Computed values

CH3Cl3Sn in Pnma | r2SCAN+rVV10 | cell volume per atom: 19.1 Å³/atom [measured: volume = 20.38 Å³/atom (293 K, diffraction)]
Cu7Pd5 in C2/m | r2SCAN | (ρλ)_max (worst transport axis): 11.8 ×10⁻¹⁶ Ω m²
Fr2EuCl4 in I4/mmm | r2SCAN+rVV10 | hole effective mass m_h* in the (001) plane: 14 mₑ
La3Ni2Al3 in Cmcm | r2SCAN | perceptual lightness L*: 81 | colour parameter a*: -1 | b* value: 2 | chroma in the CIE L*a*b* colour space: 3
Hf4PtAl in I422 | r2SCAN | average QTAIM charge of Hf: 0.81 e | average QTAIM charge of Pt: -2.74 e | average QTAIM charge of Al: -0.50 e
ordered Mg0.5Zn4.5Ag in R-3m | r2SCAN | volume-normalised absorption cross-section of a small spherical particle in water over 400–700 nm: 7.8 μm²/μm³ | volume-normalised absorption cross-section of a small spherical particle in water over 700–1350 nm: 2.3 μm²/μm³
Ag4SeF3 in I4/mmm | r2SCAN | formation energy: -0.90 eV atom⁻¹
AlPtNi2 in I-4m2 | r2SCAN | Re(ε) at 633 nm: -9.3 | imaginary part of the dielectric constant at a wavelength of 633 nm: 27
FrAtCl2 in R-3m | r2SCAN+rVV10 | effective mass of conduction electrons within the a–b plane: 2.1 mₑ | effective mass of electrons along the crystallographic c axis: 0.41 mₑ
YZr2Ir3 in P4/mmm | r2SCAN | volume-normalised absorption cross-section of a small spherical particle in water over 400–700 nm: 15 μm²/μm³ | volume-normalised absorption cross-section of a small spherical particle in water over 700–1350 nm: 5.9 μm²/μm³
SnIn3Sr2 in Cm | r2SCAN | formation energy: -0.58 eV atom⁻¹
Zr2As in I4/mmm | r2SCAN | average Bader volume of Zr: 16.8 Å^3 | average Bader volume of As: 25.5 Å^3
Dy2BaSe4 in Pnma | r2SCAN+rVV10 | average QTAIM charge of Ba: 1.45 e | average QTAIM charge of Dy: 1.90 e | average QTAIM charge of Se: -1.31 e
C14H10Br2HgN4S2 in C2/c | r2SCAN + SOC | spin-splitting energy ΔE (VB): 0.00 meV | linear-in-k valence-band spin-splitting parameter: 0.00 eV Å | magnitude of the conduction-band spin splitting: 0.00 meV | linear spin-splitting coefficient of the conduction band: 0.00 eV Å
ordered LaGa3.5Al0.5 in P-4m2 | r2SCAN | magnitude of the Al quadrupole coupling constant: 7.16 MHz | Al NQR frequency ν_NQR (highest line): 2.15 MHz
LaPdSi2 in Cmcm | r2SCAN | interband contribution to ε_2 at 0.5 eV: 46 | interband contribution to ε_2 at 0.75 eV: 29 | interband contribution to ε_2 at 1 eV: 23 | interband contribution to ε_2 at 1.25 eV: 20 | interband contribution to ε_2 at 1.5 eV: 19 | interband contribution to ε_2 at 2 eV: 15